DFT results

crystal & space group & system & method & volume [Å³/atom] & expt. \\
\hline
orthorhombic HgZnCd$_4$Mg$_2$Te$_8$ & Imm2, #44 & - & GGA-PBE & 35 & - \\
cubic AgCu$_3$Br$_4$ & P$\bar{4}$3m, #215 & (001) in-plane biaxial strain of +2% & GGA-PBE & 26 & - \\
cubic Ni$_2$CuO$_4$ & Fd$\bar{3}$m, #227 & - & GGA-PBEsol & 9 & - \\
trigonal Al$_2$CaGe$_2$ & P$\bar{3}$m1, #164 & - & GGA-PBEsol & 21 & volume = 21.68 Å³/atom (293 K, diffraction) \\
cubic SbO & Pm$\bar{3}$m, #221 & - & MACE-MPA-0 (machine-learned potential) & 17 & - \\
Zn4SiGe3N8 & P1 & +2.4% uniaxial strain along [010] & r²SCAN+D3(BJ) & 12 & - \\
rhombohedral NiBrI & R3m, #160 & (0001) in-plane biaxial strain of +1% & rev-vdW-DF2 & 26 & - \\
cubic NiFe & Pm$\bar{3}$m, #221 & - & EAM (force field) & 12 & NiFe (P4/mmm): volume = 11.49 Å³/atom (diffraction) \\
CdZnS2 & P3m1 & - & GGA-PBEsol & 22 & - \\
orthorhombic CdAg$_3$ & Pnnm, #58 & - & PET-OMat-S (machine-learned potential) & 19 & - \\
tetragonal NbTaK$_2$O$_6$ & P4mm, #99 & - & PET-OMat-S (machine-learned potential) & 13 & - \\
rhombohedral Zn$_{17}$La$_2$ & R$\bar{3}$m, #166 & - & PET-OMat-S (machine-learned potential) & 17 & volume = 16.89 Å³/atom (diffraction) \\
cubic perovskite SnPbO$_3$ & - & - & GGA-PBE & 14 & SnPbO3 (Fd-3m): volume = 15.39 Å³/atom (diffraction) \\
rhombohedral TiBi$_2$PbO$_6$ & R3, #146 & (0001) in-plane biaxial strain of +2% & GGA-PBEsol & 15 & - \\
hexagonal AlN & P$\bar{6}$m2, #187 & - & SevenNet-0+D3(BJ) (machine-learned potential) & 8 & AlN (P63mc): volume = 10.43 Å³/atom (diffraction) \\
bcc Ti & - & - & RPBE & 18 & volume = 17.68 Å³/atom (298 K, diffraction) \\